Calculated properties

AlBP2 (P-4m2, tetragonal) | HSE06 | calculated electronic band gap: 1.4 eV
LuY2N3 (Imm2, orthorhombic) | AM05 | calculated electronic band gap: 2.0 eV
NaSbN2 (R-3m, rhombohedral) | HSE06@PBE | calculated electronic band gap: 2.7 eV
Zr4CN (Cmmm, orthorhombic), -2% biaxial strain in the (010) plane | HSE06 | calculated electronic band gap: 0.0 eV
MgCd3S3Se (P3m1, trigonal), +1.2% biaxial strain in the (0001) plane | r2SCAN | calculated electronic band gap: 1.6 eV
BN (F-43m), -1% biaxial strain in the (111) plane | DD-RSH-CAM | calculated electronic band gap: 6.7 eV [experimental value: unstrained BN (cubic, F-43m): band gap 6.36 eV (indirect)]
ZrSe2S6 (C2/m, monoclinic) | HSE06+D3(BJ) | calculated electronic band gap: 1.3 eV
InAl4PAs4 (R3m), +3% biaxial strain in the (0001) plane | mBEEF | calculated electronic band gap: 1.5 eV
MgZn2O3 (P3m1, trigonal) | r2SCAN | calculated electronic band gap: 1.8 eV [experimental value: MgZn2O3 (alloy, P63mc): band gap 3.99 eV (film, optical transmission)]
SnHfO3 (R3m, rhombohedral), -4.5% biaxial strain in the (0001) plane | DD-r²SCANH | calculated electronic band gap: 4.3 eV
rutile SnO2 (P42/mnm), +1.2% uniaxial strain along [001] | HSE06 | calculated electronic band gap: 2.7 eV [experimental value: unstrained SnO2 (P42/mnm): band gap 3.59 eV]
RbLiZrF6 (P312, trigonal), on the lattice of CsLiZrF6 | SCAN0 | calculated electronic band gap: 10.5 eV
Li10N3Br (P-6m2, hexagonal), +2% biaxial strain in the (0001) plane | r2SCAN | calculated electronic band gap: 1.9 eV
Pb3SnSe4 (C2/m, monoclinic) | HSE06 | calculated electronic band gap: 0.5 eV
Ta2Mo (P4/nmm) | PBEsol | calculated electronic band gap: 0.0 eV
HfCo2Ag (P4/mmm) | LDA+SOC | calculated electronic band gap: 0.0 eV
LaPtAl3 (I4mm, tetragonal), on the lattice of SrPtAl3 | sX-LDA | calculated electronic band gap: 0.0 eV
Sr2Sc2O5 (C2/m, monoclinic) | M06-SX | calculated electronic band gap: 5.2 eV
Cu4Zn2Si2Se5S3 (P1, triclinic), +2.25% shear strain between [001] and [100] | evGW0@PBEsol | calculated electronic band gap: 1.8 eV
CaMgSn (F-43m, cubic) | DD-r²SCANH | calculated electronic band gap: 1.1 eV
Y2CN2O2 (P6_3/mmc, hexagonal) | revPBE0 | calculated electronic band gap: 6.1 eV
Ag2POF5 (Imm2, orthorhombic) | r²SCANh | calculated electronic band gap: 3.4 eV
Cs2NaZnF6 (Fm-3m), at 8 GPa | HSE06 | calculated electronic band gap: 0.0 eV
Be4Se3O (P-43m, cubic) | PBE0-1/3 | calculated electronic band gap: 3.8 eV
Be4HgS5 (R3m) | r2SCAN | calculated electronic band gap: 1.4 eV
ordered AlSb0.75As0.25 (R-3m, rhombohedral), at 4.5 GPa | AM05 | calculated electronic band gap: 0.0 eV
zircon-type lanthanum vanadate | rMGGAC | calculated electronic band gap: 3.9 eV [experimental value: LaVO4 (P21/c): optical gap 3.4 eV (roughly, from a Tauc plot that assumes an indirect gap, at room temperature, by diffuse reflectance, on a polycrystal)]
calcium tungstate (CaWO4) (P2/c, monoclinic), -0.8% biaxial strain in the (100) plane | DD-RSH-CAM | calculated electronic band gap: 6.5 eV
Nb3Mo4Cu (I4/mmm, tetragonal) | r2SCAN | calculated electronic band gap: 0.0 eV
Pb4S2SeTe (P4mm, tetragonal) | v2-sregTM | calculated electronic band gap: 0.6 eV
SrPd2P2 (P4/mmm) | HSE06 | calculated electronic band gap: 0.0 eV [experimental value: SrPd2P2 (ThCr2Si2 type, I4/mmm): band gap 0 eV (a metal, no gap)]
MgHgS2 (P-4m2), -2% uniaxial strain along [100] | HSE06 | calculated electronic band gap: 1.9 eV